Computed values

Compound  Space group  Case  Method  Remark  Result  measured
B1 ScS  -  -  GGA-PBE  -  V/N 18 Å³ per atom  volume = 17.23 Å³/atom (diffraction)
alpha-Ti  P6₃/mmc  pressure: 15 GPa  MEAM (force field)  -  V/N 16 Å³ per atom  Ti (P63/mmc) at ambient pressure: volume = 17.64 Å³/atom (diffraction)
α-CsCl  Pm-3m  pressure: 3 GPa  GGA-PBEsol  -  V/N 30 Å³ per atom  CsCl (Pm-3m) at ambient pressure: volume = 35.04 Å³/atom (diffraction)
B2 RuAl  Pm-3m  -  r²SCAN  -  λ_ep 0.389; electron MFP at 300 K 8.758 nm  -
hexagonal NbC  P-6m2  cell parameters taken from NbN  LDA  -  electronic DOS in a window of about ±0.2 eV centered on the Fermi energy 0.704 states/eV per atom; mean Fermi velocity ⟨v_F⟩ 4.186 10⁵ m/s; G_VRH 133.2 GPa; Hill Young's modulus E_H 357.4 GPa; elastic stiffness c11 605.9 GPa; elastic stiffness c12 270.5 GPa  unstrained NbC (B1, Fm-3m): shear modulus = 188 GPa (300 K); unstrained NbC (Fm-3m): Young's modulus = 580 GPa
cubic Mg₂Ge  -  -  GW (G0W0 from PBE)  -  calculated lowest direct band-gap energy E_dir 1.784 eV  smallest direct gap = 1.64 eV
tetragonal TiMo₂Pt  P4₂/mmc  -  PET-MAD-S 1.6 (machine-learned potential)  without LO-TO splitting  highest optical phonon frequency at Γ 371 cm^-1  -
A15 Ta₃Au  -  -  GGA-PBEsol  -  incompressibility 221 GPa  -
B1 ZnO  -  -  PET-OMAD-S (machine-learned potential)  -  longitudinal wave velocity of the polycrystalline aggregate 6.195 km/s; v_t (polycrystal) 3.202 km/s; θ_D from elastic constants 500.2 K  ZnO (P63mc): transverse speed of sound = 2945 m/s (single crystal, thickness shear mode); ZnO (wurtzite, P63mc): Debye temperature = 416 K (calorimetric, low-temperature limit); ZnO (zincite, P63mc): longitudinal speed of sound = 6.4 km/s
rock-salt CaO  Fm-3m  -  PET-OMAD-S (machine-learned potential)  -  V/N 14 Å³ per atom  volume = 13.95 Å³/atom (298 K, diffraction)
AlB2-type TaB₂  P6/mmm  biaxial ε_∥ = -1%, (11-20) plane  r²SCAN  -  electronic DOS in a window of about ±0.2 eV centered on the Fermi energy 0.309 states/eV per atom; mean Fermi velocity ⟨v_F⟩ 9.255 10⁵ m/s; direction-averaged Drude plasma frequency 9.426 eV; direction-averaged ρλ 5.743 10⁻¹⁶ Ω m²; strain energy E_s 3.802 meV/atom; average in-plane stress (σ_xx + σ_yy)/2 (tensile > 0) -6.790 GPa  -
rhombohedral NaInO₂  R-3m  -  PBE+D3(BJ)  -  calculated energy band gap 2.1 eV  band gap = 3.9 eV (powder)
tetragonal AlBAs₂  P-4m2  -  GGA-PBEsol  doubtful: the cell and its end members may not have kept one structure  alloy formation enthalpy from the F-43m parent compounds AlAs and BAs 217.9 meV/atom  -
trigonal BaAlSiH  P3m1  -  HSE06@PBE  -  calculated energy band gap 1.1 eV  -
BaAlSi  P-6m2  on the lattice of BaAlGe  GGA-PBEsol  -  electron MFP at 300 K 2.973 nm  -
rock-salt TiC  -  +1.6% (110) biaxial strain, out-of-plane dimension fixed  PET-OMAD-S (machine-learned potential)  without LO-TO splitting  highest optical phonon frequency at Γ 490 cm^-1  -